| Compound | Symmetry | Case | Functional | Remark | Result | experiment |
|---|---|---|---|---|---|---|
| B19 TiPt | Pmma, orthorhombic | Ag_Pt, on 1 of 16 sublattice sites | DFT (r2SCAN) | - | density of states within about 0.4 eV of the Fermi energy 0.899 states/eV per atom | - |
| YTh3P8 | Pm, monoclinic | - | DFT-PBEsol | - | density of states within about 0.4 eV of the Fermi energy 0.386 states/eV per atom | - |
| ScCuSi | P31m, trigonal | Ta_Sc, on 1 of 9 sublattice sites | DFT-PBEsol | - | density of states within about 0.4 eV of the Fermi energy 0.304 states/eV per atom | - |
| α′-Ag3In | - | - | DFT (r2SCAN) | doubtful: the k-mesh, or the interpolation on it, may be too coarse | density of states within about 0.4 eV of the Fermi energy 0.326 states/eV per atom | - |
| Si4GeC3 | P3m1, trigonal | - | DFT-PBE | - | density of states within about 0.4 eV of the Fermi energy 0.214 states/eV per atom | - |
| In3PSb2 | P3m1, trigonal | - | optB88-vdW | doubtful | density of states within about 0.4 eV of the Fermi energy 0.065 states/eV per atom | - |
| Fe3Co4Ni5 | Pm, monoclinic | Au_Ni (site 5 of 5), doped with 20% gold | DFT-PBE | - | density of states within about 0.4 eV of the Fermi energy 0.807 states/eV per atom; spin polarisation in the vicinity of the Fermi level -57.42 %; total spin magnetic moment of the cell 17.17 μ_B; highest spin moment of any atom 2.778 μ_B | - |
| 9R lithium metal | - | Cd_Li (site 1 of 2), on 1 of 48 sublattice sites | DFT-PBE | - | density of states within about 0.4 eV of the Fermi energy 0.456 states/eV per atom | - |
| Al4HfZrC5 | R3m | neutral C vacancy (site 1 of 5), 33-atom cell | DFT-PBE | - | density of states within about 0.4 eV of the Fermi energy 0.151 states/eV per atom | - |
| In3AsSb2 | P3m1, trigonal | Va_As^{0}, 24-atom simulation cell | DFT-PBEsol | doubtful | density of states within about 0.4 eV of the Fermi energy 0.203 states/eV per atom | - |
| VW2N3 | Amm2 | - | DFT-PBE | - | density of states within about 0.4 eV of the Fermi energy 0.507 states/eV per atom | - |
| tetragonal Zr2Fe | - | - | DFT-PBEsol | - | density of states within about 0.4 eV of the Fermi energy 1.082 states/eV per atom | - |
| NbMoAlC | P-6m2, hexagonal | - | RPBE | - | density of states within about 0.4 eV of the Fermi energy 0.482 states/eV per atom | - |
| ZrTiN2 | P4/mmm | neutral Zr vacancy, 32-atom cell | DFT-PBE | - | density of states within about 0.4 eV of the Fermi energy 0.405 states/eV per atom | - |
| GaAlNP | Pmm2, orthorhombic | - | AM05 | - | density of states within about 0.4 eV of the Fermi energy 0.057 states/eV per atom | - |
| Ti3SeS2 | P-6m2 | - | DFT-PBEsol | - | density of states within about 0.4 eV of the Fermi energy 0.373 states/eV per atom | - |
| body-centered cubic barium metal | - | - | DFT (r2SCAN) | - | density of states within about 0.4 eV of the Fermi energy 1.413 states/eV per atom | - |
| MnTe2 (manganese ditelluride) | Pa-3, cubic | - | DFT-PBE | - | density of states within about 0.4 eV of the Fermi energy 0.764 states/eV per atom; spin polarisation in the vicinity of the Fermi level -72.92 %; highest spin moment of any atom 1.204 μ_B | ordered moment = 4.28 μB (for Mn, at 4 K) |
| GeSi7 | R3 | - | GFN1-xTB (tight binding) | - | density of states within about 0.4 eV of the Fermi energy 0.230 states/eV per atom | - |
| CoNiGe2 | Pmc21, orthorhombic | Fe_Co, 25% Fe-doped, at a (100) biaxial strain of +2% (ordered structure's axes) | AM05 | - | density of states within about 0.4 eV of the Fermi energy 0.504 states/eV per atom; spin polarisation in the vicinity of the Fermi level -14.89 %; total spin magnetic moment of the cell 1.194 μ_B; highest spin moment of any atom 0.992 μ_B | - |
| Ga2NAs | P3m1 | O substituting for N (site 2 of 3), 16.7% O | DFT-PBEsol | - | density of states within about 0.4 eV of the Fermi energy 0.146 states/eV per atom | - |
| NiPSe3 (nickel phosphorus triselenide) | - | two-dimensional crystal | optB86b-vdW | not the ground state | density of states within about 0.4 eV of the Fermi energy 0.516 states/eV per atom; spin polarisation in the vicinity of the Fermi level 1.90 %; highest spin moment of any atom 0.898 μ_B | - |
| C15 YIr2 | Fd-3m | Pd substituting for Ir, 1 in 16 | DFT (r2SCAN) | - | density of states within about 0.4 eV of the Fermi energy 0.654 states/eV per atom | - |
| IrNi2Pt2Al5 | Cm | - | WC | - | density of states within about 0.4 eV of the Fermi energy 0.361 states/eV per atom | - |
| HfReSi | P-62m, hexagonal | Ga_Si (9-fold site), doped with 16.7% gallium | DFT (r2SCAN) | - | density of states within about 0.4 eV of the Fermi energy 0.354 states/eV per atom | - |
| Ga2NP | P3m1, trigonal | C_N, doped with 25% carbon | PW91 | - | density of states within about 0.4 eV of the Fermi energy 0.112 states/eV per atom | - |
| Cu2NI | I-4m2, tetragonal | Va_Cu^{0}, 36-atom simulation cell | PBE+D3(BJ) | - | density of states within about 0.4 eV of the Fermi energy 0.615 states/eV per atom | - |
| Pd3Bi2S2 | R-3m, rhombohedral | Bi_Pd^{0}, 28-atom simulation cell | DFT-PBEsol | - | density of states within about 0.4 eV of the Fermi energy 0.450 states/eV per atom | - |
| ZrTiSi4 | Amm2, orthorhombic | - | DFT (r2SCAN) | - | density of states within about 0.4 eV of the Fermi energy 0.252 states/eV per atom | - |
| Al2Pd3 | I4/mmm | neutral Al vacancy, 25-atom cell | DFT-PBEsol | - | density of states within about 0.4 eV of the Fermi energy 0.369 states/eV per atom | - |
| V4GeS8 | I-4m2 | neutral V vacancy, 26-atom cell | DFT (LDA) | - | density of states within about 0.4 eV of the Fermi energy 0.438 states/eV per atom; spin polarisation in the vicinity of the Fermi level -16.71 %; total spin magnetic moment of the cell 6.735 μ_B; highest spin moment of any atom 1.240 μ_B | - |
| LiMgPtSn | F-43m, cubic | Va_Li^{0}, 32-atom simulation cell | DFT-PBEsol | - | density of states within about 0.4 eV of the Fermi energy 0.274 states/eV per atom | - |